First-principles data

When trigonal Cd2ZnSSe2 (P3m1) is calculated with DFT-HSE06, the mean atomic volume is 25.8 Å^3/atom.

We ran DFT-r2SCAN on orthorhombic Li3BrI2 (Imm2) and found that its mean atomic volume is 30.1 Å^3/atom.

We ran mBEEF on RbKMg6Cd2P6 (Fmm2) and found that its mean atomic volume is 24.3 Å^3/atom.

We ran DFT-PBEsol on tetragonal AgGaO2 (I-42d) and found that its mean atomic volume is 13.4 Å^3/atom. Measurements on AgGaO2 (Pna21) find a volume of 13.59 Å³/atom (293 K, diffraction).